{"formula": "GdHg3", "sg": "P63/mmc", "xc": "DFT-r2SCAN", "atomic volume [Å³ per atom]": 23.8}
{"formula": "tetradymite (Bi2Te2S)", "sg": "R-3m", "xc": "DFT-HSE06", "computed band gap [eV]": 0.66, "observed": "band gap 0.22 eV (polycrystal, from the Seebeck coefficient against temperature)"}
{"formula": "KZn(CO3)F", "sg": "P-6c2, #188", "xc": "r2SCAN+rVV10", "mass density [g/cm^3]": 3.42, "signed distance to the hull of all other phases (positive above) [meV atom⁻¹]": -24, "cohesive energy (E_coh) [eV atom⁻¹]": 4.86}
{"formula": "BaTl3", "sg": "P63/mmc, #194", "xc": "revTPSS", "formation energy per atom [eV atom⁻¹]": -0.34}
{"formula": "Ru2Ge3(113) surface", "sg": "P-4c2, #116", "xc": "DFT-r2SCAN", "remark": "may be polar", "γ_surf [J m⁻²]": 1.80}
{"formula": "CaAl2Se2S2", "sg": "Cccm, #66", "case": "gap: HSE06, wavelength: 589, thickness: 500", "xc": "r2SCAN with independent particles and HSE06's gap, at 589 nm", "n at 589 nm (for ħω < direct E_g)": 2.31, "double refraction at 589 nm (if that is longer than the direct-gap wavelength)": 0.134}
{"formula": "Li2Fe(CO3)2", "sg": "P21/c, #14", "xc": "DFT-HSE06", "net magnetic moment μ [μ_B/atom]": 0.00}
{"formula": "GeV3O9", "sg": "P4/ncc", "case": "double counting: following, bands: r2scan, kelvin: 600", "xc": "r2SCAN+DMFT at 600 K, paramagnetic", "largest PM-state long-lived site magnetic moment along one axis calculated with DMFT [Bohr magnetons]": 0.98, "max. local √⟨m_z²⟩ (DMFT) [Bohr magnetons]": 1.63}
{"formula": "Mn3AuN", "sg": "Pm-3m", "case": "(100) surface", "xc": "DFT-r2SCAN", "γ_surf [J m⁻²]": 1.51}
{"formula": "Li2BiS3", "sg": "P-1, #2", "xc": "DFT-r2SCAN", "shear elastic modulus [GPa]": 11, "tensile modulus [GPa]": 29}
{"formula": "strontianite (SrCO3)", "case": "(100) surface plane", "xc": "DFT-r2SCAN", "γ_surf [J m⁻²]": 0.59}
{"formula": "Nb4FeP", "sg": "I422", "case": "(310) surface", "xc": "DFT-r2SCAN", "γ_surf [J m⁻²]": 2.56}